HSE06 run on BiAl2Te2 (P-3m1) finished: calculated bandgap energy = 0.51 eV
r²SCAN run on Sc2AlO3(BO3) (P21/m, no. 11) finished: calculated bandgap energy = 5.07 eV
HSE06 run on KLaTe2 (R-3m, no. 166) finished: calculated bandgap energy = 2.25 eV
GW (G0W0 from r2SCAN) run on LN-type ZnSnO3, start: r²SCAN finished: calculated bandgap energy = 3.56 eV [measured: band gap 3.4 eV]
r²SCAN run on Ca3Cu2FeN4 (P-4m2) finished: calculated bandgap energy = 0.00 eV
r²SCAN run on marcasite-type RuSb2 (Pnnm, no. 58) finished: calculated bandgap energy = 0.15 eV [measured: band gap 0.3 eV (powder, 300 K, thermal activation of conductivity)]
G0W0 with spin-orbit coupling run on CaHgCl4 (P4/nbm, no. 125) finished: calculated bandgap energy = 4.96 eV
DD-RSH-CAM with spin-orbit coupling run on chalcopyrite CdSiAs2 finished: calculated bandgap energy = 1.55 eV [measured: band gap 1.6 eV (chalcopyrite, 298 K)]
r²SCAN run on KNa3Al4Si4O16 (I-4, no. 82) finished: calculated bandgap energy = 5.44 eV
PBEsol run on CuZr3Te6 (C2/m, no. 12) finished: calculated bandgap energy = 0.00 eV
HSE06 run on RbKSe (Pnma, no. 62) finished: calculated bandgap energy = 3.00 eV
an optimally tuned hybrid with spin-orbit coupling run on CdSiP2 (Pna21, no. 33) finished: calculated bandgap energy = 2.40 eV [measured: CdSiP2 (chalcopyrite, I-42d): band gap 2.2 eV (298 K)]
r²SCAN run on NaAu4Cd2 (I4/mmm, no. 139) finished: calculated bandgap energy = 0.00 eV
DD-r2SCANH with spin-orbit coupling run on AuAlS2 (R-3m, no. 166) finished: calculated bandgap energy = 2.71 eV
HSE06 run on CsLiBeCl4 (I-4, no. 82) finished: calculated bandgap energy = 7.19 eV
PBEsol run on L12 Zr3Al finished: calculated bandgap energy = 0.00 eV [measured: band gap 0 eV (a metal, no gap)]
HSE06 run on PbO (R3m, no. 160) finished: calculated bandgap energy = 1.31 eV [measured: PbO (phase not stated): band gap 2.8 eV]
HSE06 run on tetragonal double perovskite Sr2ZnWO6 finished: calculated bandgap energy = 4.71 eV
DD-r2SCANH with spin-orbit coupling run on PbI2 (R3m) finished: calculated bandgap energy = 2.74 eV [measured: PbI2 (hexagonal, P-3m1): band gap 2.3 eV (300 K, direct)]
DD-r2SCANH with spin-orbit coupling run on Cs3BiBr6 (P42/m) finished: calculated bandgap energy = 4.34 eV
r2SCAN+rVV10 run on PaTe (Pm-3m, no. 221) finished: calculated bandgap energy = 0.00 eV
PBE run on NaCu2Ge (R-3m, no. 166) finished: calculated bandgap energy = 0.00 eV
HSE06 run on SrSnO3 (R-3c, no. 167) finished: calculated bandgap energy = 3.48 eV [measured: SrSnO3 (Pnma): optical gap 3.88 eV (298 K, direct allowed transition, undoped, UV-visible absorption)]
PBEsol run on CaLu2PbPo2 (P-3m1, no. 164) finished: calculated bandgap energy = 0.00 eV